Computed values

In4Ga2P3As3 in Cm, [001], [010] shear strain component = +3.6%; PBEsol; energy relative to the unstrained structure: 2.282 meV atom⁻¹; shear stress σ_s: 0.817 GPa
InTe, sheet; PBE; ionization potential (IP): 5.42 eV
SnGe2SeTe2 in P3m1; r2SCAN+rVV10 (remark: doubtful: it includes the strain energy of another functional's geometry); enthalpy of formation: -0.17 eV/atom
In2Ga6Se5S3 in P3m1, -2.25% (0001) biaxial strain; r2SCAN+D3(BJ); volume: 23.7 Å^3/atom
Hf3S2Se3Te in P3m1, +2.4% biaxial strain in the (0001) plane, other dimensions held; rev-vdW-DF2; D(E) averaged from about 0.2 eV below to about 0.2 eV above E_F: 0.102 states/eV per atom; energy relative to the unstrained structure: 11.31 meV atom⁻¹; mean in-plane stress σ_∥ (positive = tensile): 3.096 GPa
Lu2InGaO6 in P-6m2; MACE-MPA-0 (machine-learned potential); lowest ω_opt(Γ) (< 0 if imaginary): -45.67 cm-1
Ti2CoCu in P4/mmm; PBE (remark: doubtful); maximum spin magnetic moment on a single atom: 0.580 Bohr magnetons
PbGa2O4 in Cc; PBEsol; calculated smallest direct gap: 3.484 eV
InPS2Te2 in C2, -1% (001) biaxial strain; PBE+D3(BJ); strain along the (001) plane normal: 0.974 %
Ba2ZrSnO6 in P4/mmm, at 3 GPa; HSE06@PBE; calculated E_g: 4.88 eV; vs observed: BaZr0.5Sn0.5O3 (alloy, Pm-3m) at ambient pressure: band gap 4.2 eV (UV-vis diffuse reflectance at room temperature)
CuZr in Cm, +1% (010) biaxial strain; PET-OMAD-S (machine-learned potential); volume: 17.0 Å^3/atom
In2Al2N3As in Pm, [100], [010] shear strain component = +3.38%; PBEsol; energy relative to the unstrained structure: 2.430 meV atom⁻¹; shear stress σ_s: 1.501 GPa
Pd2MnNiO4 in C2/m; PBEsol; magnetization M: 0.55 μB/atom
monoclinic Ni4B3, +2% (001) biaxial strain; r²SCAN; volume: 8.5 Å^3/atom; vs observed: unstrained Ni4B3 (C2/c): volume 8.52 Å³/atom (diffraction)
WO2 in P3_221, pressure: 9 GPa; PET-OMAD-S (machine-learned potential); volume: 10.0 Å^3/atom; vs observed: WO2 (P21/c) at ambient pressure: volume 11.09 Å³/atom (diffraction)
α-Pt2Si; revPBE; calculated E_g: 0.00 eV
Ca3GeSe4 in Pmmm; PBEsol; calculated E_g: 1.36 eV
In4P3As in Cm; GFN1-xTB (tight binding) (remark: without LO-TO splitting); highest Γ-point phonon frequency: 341 cm-1
PbTiO3 in Amm2; PBEsol; volume: 12.3 Å^3/atom; vs observed: PbTiO3 (P4mm): volume 12.68 Å³/atom (298 K, diffraction)
Pt3Zn3Ge2 in Pm; LDA (remark: doubtful: it includes the strain energy of another functional's geometry); enthalpy of formation: -0.34 eV/atom
Na3Cr3GeO8 in P2/m, uniaxial strain ε = +2% along [010]; PBEsol; volume: 10.8 Å^3/atom
B2 CsBr; GW (G₀W₀@PBE); calculated smallest direct gap: 6.914 eV; vs observed: band gap 7.3 eV (CsCl type, mostly low-temperature values)
MoAs in I4_1md; HSE06; calculated E_g: 0.00 eV
ordered InP0.5As0.5 in P3m1; PBE; lowest ω_opt(Γ) (< 0 if imaginary): 44.63 cm-1